r²SCAN run on Eu5Al9 (R-3m, rhombohedral) finished: incompressibility = 53 GPa
r2SCAN+rVV10 run on KC4ON3H2 (P21/c, monoclinic) finished: ρ_calc = 1.68 g/cm³, energy above the convex hull of competing phases = 193 meV per atom, E_coh per atom = 5.22 eV/atom
PBEsol run on Sn3Te2Se (P-3m1, trigonal) finished: shear elastic modulus = 31 GPa, Young's modulus = 78 GPa
r2SCAN+rVV10 run on RbCaAs (P4/nmm, tetragonal) finished: shear elastic modulus = 12 GPa, Young's modulus = 31 GPa
r2SCAN+rVV10 run on La4Ir2I3 (P-3m1), (0001) surface finished: E_vac − E_F = 4.97 eV
HSE06 run on HfAsSe (Immm) finished: calculated E_gap = 0.00 eV
r2SCAN, against HSE06's band edges run on KLiO (Cmce), O vacancy finished: depth of the V_O donor level below the conduction band edge = 1.06 eV, distance of the deepest charge transition level from the closer band edge = 1.48 eV
r2SCAN+rVV10 run on In16CAs15 (I-43m, cubic) finished: shear elastic modulus = 26 GPa, Young's modulus = 67 GPa
HSE06 with spin-orbit coupling where it matters, over all directions run on InGaO3 II finished: conduction-band effective mass = 0.25 m₀
r²SCAN run on Mg2TaN3 (Cmc21, orthorhombic) finished: atomic volume = 13.2 A^3/atom
r2SCAN+rVV10 run on Cu2GaAlTe4 (I-42m, tetragonal) finished: ρ_calc = 5.65 g/cm³, energy above the convex hull of competing phases = 9 meV per atom, E_coh per atom = 3.48 eV/atom
r²SCAN run on Fe5Al4Si (P4/mmm, tetragonal) finished: incompressibility = 159 GPa
r²SCAN run on spinel ZnCr2S4 (Fd-3m) finished: largest atomic magnetic moment = 2.77 Bohr magnetons, μ_0M_s = 0.56 T, min(E_non-FM) − E_FM = 1 meV per magnetic atom [measured: saturation moment per atom = 0.8571 μB (single crystal, in a saturating field, 1.5 K, pulsed-field magnetisation)]
HSE06 run on anti-Ruddlesden-Popper Ca4Sb2O (I4/mmm) finished: calculated E_gap = 1.57 eV
GW (G0W0@r2SCAN) run on NaCa4B3N6 (Im-3m, cubic), start: r²SCAN finished: calculated E_gap = 3.98 eV
r²SCAN run on Ti3NbAl2C2(0001) (P3m1, trigonal) finished: γ_surf = 2.15 J m⁻²